DFT results

[PBE0@PBE] MgMoN2 [P63/mmc], +3% biaxial strain in the (0001) plane, other dimensions held: calculated electronic band gap = 1.45 eV
[LDA+SOC] Ni5LiP [P4/mmm, No. 123], +4.5% [110] uniaxial strain: net spin moment = 0.00 μB/atom
[rigid-ion Morse (force field)] CaO [Pm-3m, No. 221]: volume per atom = 12.0 Å^3/atom; vs experiment: CaO (Fm-3m): volume = 13.92 Å³/atom (298 K, diffraction)
[PBEsol+DMFT] Ba2Fe13O22 [Cmce]: largest lasting magnetic moment of any d shell in the paramagnetic regime = 4.714 μ_B, highest instantaneous on-site magnetic moment of the d electrons = 4.740 μ_B
[rSCAN] MgBe3Se4 [P-43m, No. 215], (001) in-plane biaxial strain of +3%: conduction-band effective mass = 0.44 m_0
[DFT-HSE06] pre-perovskite PbTiO3 [I4/m], at 5 GPa: calculated minimum direct energy gap = 3.279 eV
[PET-OMat-S (machine-learned potential)] Sr3Hf2Se7 [I4/mmm, No. 139] (remark: without LO-TO splitting): highest optical phonon frequency at Γ = 226 cm-1
[DFT-r2SCAN] CsFeF6 [R-3, No. 148]: c44 = 1.53 GPa, largest atomic spin magnetic moment = 2.510 μ_B, νH = 0.353, polycrystalline P-wave velocity = 2.532 km s⁻¹, transverse wave speed cT in a polycrystalline solid = 1.208 km s⁻¹, Debye temperature from elastic constants = 159.4 K
[GAM] CsRbIrCl4Br2 [I-4m2, No. 119], (001) in-plane biaxial strain of +2.4% (remark: doubtful: the average over energy may be far from the value at the Fermi level itself, and can even change the other way): DOS near EF (about ±0.2 eV) = 0.747 states/eV per atom
[PET-OMat-S (machine-learned potential)] Pb4SnSe2Te3 [I4mm, No. 107]: lowest optical-branch frequency at the BZ center (negative for an imaginary mode) = -37.49 cm-1
[DFT-r2SCAN] tetragonal Lu2Ge2O7 (remark: without LO-TO splitting): highest optical phonon frequency at Γ = 902 cm-1
[BEEF-vdW] Pt10InPb [Pmmm, No. 47]: E_f = -0.12 eV per atom
[DFT-HSE06] BaAs2O6 [C2/c, No. 15], -0.75% [001] uniaxial strain: calculated electronic band gap = 5.06 eV
[DFT-PBEsol] TaMnPd6 [P4/mmm, No. 123], under an applied pressure of 10 GPa: volume per atom = 14.0 Å^3/atom
[DFT-r2SCAN] Nb7Ge [I4/mmm, No. 139]: unit-cell edge length a = 4.653 angstrom, lattice parameter c = 13.05 angstrom, mass density = 8.498 g cm⁻³, mean NN distance = 2.834 angstrom, shortest bond length from Ge to its first coordination sphere = 2.853 angstrom, longest center-to-vertex distance in the Ge coordination polyhedron = 2.853 angstrom
[rev-vdW-DF2] HfPtSnS6 [Cm, No. 8]: calculated electronic band gap = 1.10 eV
[DFT-PBEsol] NbCu7 [Fm-3m, No. 225]: E_f = 0.23 eV per atom
[DFT-r2SCAN] Y2AuZn [Fm-3m, No. 225]: E_f = -0.67 eV per atom
[EAM (force field)] FePd6Au [P4/mmm]: volume per atom = 14.6 Å^3/atom
[N12] BaMgPb [P4/nmm, No. 129]: volume per atom = 33.9 Å^3/atom
[MACE-MPA-0 (machine-learned potential)] Sr3Al3Si2SbO14 [P321, No. 150], (0001) in-plane biaxial strain of +0.75%: ΔE vs. the undeformed cell = 0.782 meV atom⁻¹, average in-plane stress (σxx + σyy)/2 (tensile > 0) = 1.258 GPa
[TM] Ca2MgPt4Ge3 [P-4m2, No. 115], (110) in-plane biaxial strain of -3%: DOS near EF (about ±0.2 eV) = 0.457 states/eV per atom
[DFT-r2SCAN] HAlSO5 [C2/c, No. 15]: volume per atom = 9.5 Å^3/atom
[MS1] KYHfTiO6 [F-43m, No. 216]: harmonic average of the effective mass of holes over crystal directions = 1.214 m_0
[PET-OMat-S (machine-learned potential)] BaSn2O5 [C2/m]: incompressibility = 85 GPa
[PET-MAD-S 1.6 (machine-learned potential)] ordered Hg0.5Zn0.5S0.75Te0.25 [R3m, No. 160], (11-20) in-plane biaxial strain of -1%: ΔE vs. the undeformed cell = 1.301 meV atom⁻¹, average in-plane stress (σxx + σyy)/2 (tensile > 0) = -0.897 GPa
[PET-OMAD-S (machine-learned potential)] La5Ag4Si [P4/mmm, No. 123] (remark: without LO-TO splitting): highest optical phonon frequency at Γ = 234 cm-1
[r2SCAN+D3(BJ)] C2H4O2SSe [Pc, No. 7], under an applied pressure of 1.5 GPa: volume per atom = 10.6 Å^3/atom; vs experiment: C2H4O2SSe (Pc) at ambient pressure: volume = 11.87 Å³/atom (173 K, diffraction)
[DFT-r2SCAN] ordered K1.75Li1.25SbO4 [P2, No. 3] (remark: without LO-TO splitting): highest optical phonon frequency at Γ = 672 cm-1
[DFT-r2SCAN] NaIn2Br3 [Immm, No. 71], Immm-type ordering: calculated electronic band gap = 1.80 eV
[PBEsol+D3] beta-acetonitrile (C2H3N) [Cmc21], at 1 GPa: harmonic average of the effective mass of holes over crystal directions = 1.807 m_0
[PET-MAD-S 1.6 (machine-learned potential)] Pb3CdTe4 [R-3m, No. 166], (0001) in-plane biaxial strain of -2.4%: volume per atom = 32.5 Å^3/atom